With r2SCAN+SOC, we obtain for tetragonal In2AgCuSe4 (space group I-4, tetragonal) (remark: doubtful: the gap is so narrow that the bands may be crossed or inverted) a calculated band gap of 0.08 eV. In the lab, In2AgCuSe4 (alloy, I-42d) shows a band gap of 1.14 eV (film, optical absorption).

Calculations on triclinic AsF4 (space group P1, triclinic) (at p = 4.5 GPa) with HSE06+D3(BJ) yield a calculated band gap of 6.62 eV.

Calculations on orthorhombic Sn2AgTe3 (space group Immm, orthorhombic) (+3% [010] uniaxial strain) with DFT-r2SCAN yield a calculated band gap of 0.00 eV.

Calculations on YScIn2N4 (space group C2/m) (+2.4% biaxial strain in the (001) plane, other dimensions held) with DFT (LDA) yield a calculated band gap of 1.39 eV.

Calculations on orthorhombic La2MgNa (space group Pmm2, orthorhombic) with DFT-HSE06 yield a calculated band gap of 0.00 eV.

Calculations on orthorhombic AuAg2Ti (space group Fmmm, orthorhombic) with DFT (LDA) yield a calculated band gap of 0.00 eV.

Calculations on 2H-WSe2 (space group P63/mmc) (+1.2% shear strain between [11-20] and [1-100]) with HSE06+D3 yield a calculated band gap of 1.52 eV. Measurements on unstrained WSe2 (2H, P63/mmc) find a band gap of 1.2 eV (bulk, indirect).

Calculations on triclinic TlTeS (space group P1, triclinic) (+2.25% isotropic strain within the (001) plane) with DD-r2SCANH yield a calculated band gap of 1.68 eV.

Calculations on rhombohedral CuFeSr2O6 (space group R-3, rhombohedral) (at the lattice parameters of Sr2FeAuO6) with r2SCAN+SOC yield a calculated band gap of 0.00 eV.

With DD-RSH-CAM, we obtain for triclinic Bi2K2O5 (space group P1, triclinic) a calculated band gap of 4.56 eV.

With DFT-HSE06, we obtain for tetragonal V2GaYO8 (space group I-4, tetragonal) a calculated band gap of 3.38 eV.

With r2SCAN+SOC, we obtain for monoclinic Ag2CuAu3 (space group C2/m, monoclinic) (+1.5% [010] uniaxial strain) a calculated band gap of 0.00 eV.

Calculations on orthorhombic PtV2 (space group Fmmm, orthorhombic) (at the lattice parameters of V2Ni) with HISS yield a calculated band gap of 0.00 eV.

With DFT-HSE06, we obtain for tetragonal Al7Sr2Mg (space group P-4m2, tetragonal) a calculated band gap of 0.00 eV.

Calculations on rhombohedral Ag6P2O6SeS (space group R3, rhombohedral) with MN12-SX yield a calculated band gap of 1.96 eV.

With r2SCAN0, we obtain for monoclinic ZrSnNa2Te4 (space group P2/m, monoclinic) a calculated band gap of 0.89 eV.